DFT results

- tetragonal KAlF4 (P4/mbm): DFT-PBE volume 13.8 Å³/atom; vs experiment: volume = 13.04 Å³/atom (diffraction)
- Li4Cr3VO8 (C2/m): r2SCAN+U volume 8.8 Å³/atom
- MnF3 (C2/c): r2SCAN+U density 3.66 g/cm³, energy above competing phases -82 meV/atom; vs experiment: density = 3.701 g/cm³ (monoclinic, VF3 type, powder, 291 K, X-ray diffraction)
- K2Cr3F9 (P1): r2SCAN+U density 3.35 g/cm³
- Li7Co4O12 (C2): r2SCAN+U density 4.16 g/cm³, energy above competing phases 68 meV/atom
- Al3V(OH)12 (P1): r2SCAN+rVV10 volume 6.8 Å³/atom
- Ag2Se (P6_3/m): DFT-r2SCAN net magnetic moment 0.00 μB/atom
- LiLuZnWO6 (R3): DFT-r2SCAN net magnetic moment 0.00 μB/atom
- Au4In3Sn3 (P-6m2): DFT-r2SCAN volume 23.6 Å³/atom
- WNBr3 (Pmc2_1): PBEsol, on the structure from r2SCAN+rVV10, of the electrons alone refractive index in PBEsol 2.512, birefringence in PBEsol 0.454
- Li5OBr3 (P4/mmm): DFT-PBE density 3.12 g/cm³, cohesive energy 3.28 eV/atom
- Cs5CuNi2O8 (Immm): r2SCAN+U volume 23.3 Å³/atom
- LiAgSe (P-43m): DFT-r2SCAN density 5.43 g/cm³, cohesive energy 3.09 eV/atom
- LuOF (R-3m): DFT-HSE06 theoretical band gap 6.30 eV
- β-Si3N4 (P63/m): DFT-r2SCAN density 3.20 g/cm³, energy above competing phases -500 meV/atom, cohesive energy 6.02 eV/atom; vs experiment: density = 3.187 g/cm³ (β, calculated from lattice constants); Si3N4 (α, P31c): cohesive energy = 3993.2 kJ/mol
- Lu3Pd2Ga9 (Immm): DFT-r2SCAN net magnetic moment 0.00 μB/atom